First-principles data

[DFT-PBEsol] C2NbV [No. 187], neutral vacant Nb site (Va(Nb)), 36-atom supercell, referenced to the pure elements: E_f = 4.10 eV
[DFT-PBE] NbSbSe4 [No. 10], two-dimensional structure, number of layers: 3: near-Fermi-level density of states (DOS, window half-width ≈ 0.2 eV) = 0.192 states/eV per atom
[Stillinger-Weber (force field)] Cd2SSe [No. 8]: volume per atom = 26.2 Å³/atom
[MS2] As2CCa2Y2 [No. 187]: near-Fermi-level density of states (DOS, window half-width ≈ 0.4 eV) = 0.113 states/eV per atom
[DFT-PBE] HfSiC2 [R3m] (remark: doubtful): average high-frequency dielectric constant = 11.88, long-wavelength index of refraction (isotropic average) = 3.446
[DFT-PBE] ScAlO3 [R3c], (11-20) surface, 10.2 Å film: surface energy = 1.43 J/m²
[HSE06@PBE] (10-10) AlGa2In3N6 surface [No. 157], 5.1 Å thick film: valence band maximum below the vacuum level = 6.05 eV
[non-SCC DFTB+LJ (tight binding)] BN [No. 187], two-dimensional structure, number of layers: 4: theoretical minimum direct band gap = 3.935 eV; vs experiment: BN (hexagonal (layered), P63/mmc): smallest direct gap 6.42 eV (film, 300 K, photocurrent excitation spectroscopy)
[DFT-PBEsol] (001) CrB-type CaSi surface, 15.6 Å thick film (remark: doubtful: it includes the strain energy of another functional's geometry): surface energy = 0.89 J/m²
[DFT-r2SCAN] (001) CrNbP surface [No. 62], 3.7 Å thick film: near-Fermi-level density of states (DOS, window half-width ≈ 0.2 eV) = 0.669 states/eV per atom, maximum atom-resolved spin moment = 0.488 Bohr magnetons
[DFT-PBEsol] (001) Si2Sr surface [No. 213], 8.1 Å thick film: surface energy = 0.97 J/m²
[DFT-PBE] LiNbO2 [P63/mmc], (11-20) surface, 5.7 Å film: valence band maximum below the vacuum level = 2.89 eV
[PET-OMat-S (machine-learned potential)] ScPdSb [Imm2], neutral Sb vacancy, under +0.75% of biaxial strain in the (110) plane (on the ordered crystal's own axes), 24-atom cell, from the pure elements: E_f = 3.81 eV
[PBE+D4] Al2In2Se3Te3 [No. 6], two-dimensional structure, number of layers: 2 (remark: doubtful): electron work function = 5.00 eV
[PBE+D3] (10-10) GeSn surface [No. 186], hydrogen-terminated film, 11.2 Å thick: surface energy γ relative to the bulk crystal and gas-phase H2 = 0.473 J/m²
[DFT-PBE] CoRh [No. 166]: near-Fermi-level density of states (DOS, window half-width ≈ 0.2 eV) = 1.496 states/eV per atom, average electron speed at the Fermi level = 3.575 10⁵ m/s, electron spin polarization in an energy window around E_F = -23.72 %, maximum atom-resolved spin moment = 1.795 Bohr magnetons
[MEAM (force field)] (001) Ni2Pt surface [No. 10], 6.3 Å thick film: surface energy = 1.60 J/m²
[DFT-PBEsol] (11-20) C2Na2Pd surface [No. 164], 6.7 Å thick film: surface energy = 0.46 J/m²
[DFT-r2SCAN] (10-10) CdHg3S3Se3Zn2 surface [No. 157], 18.5 Å thick film: ⟨d_NN⟩ = 2.431 Å, film thickness (nucleus to nucleus) = 17.03 Å, separation of the closest pair of atoms = 2.246 Å
[DFT-r2SCAN] C3NTi4 [No. 166]: near-Fermi-level density of states (DOS, window half-width ≈ 0.2 eV) = 0.192 states/eV per atom
[DFT (LDA)] NbSSe [P3m1], sheet, 1 layer (remark: doubtful): electron work function = 5.10 eV
[PET-OMat-S (machine-learned potential)] (100) AuHf4Zn surface [No. 12], 17.0 Å thick film: surface energy = 2.15 J/m²
[DFT-PBEsol] TaNbP2 [Imm2]: G_Hill = 119.8 GPa, VRH Young's modulus = 302.2 GPa
[DFT-r2SCAN] InGaSe2 [P4/mmm], neutral In vacancy, 32-atom cell, from the pure elements (remark: doubtful: it includes the strain energy of another functional's geometry): E_f = -0.26 eV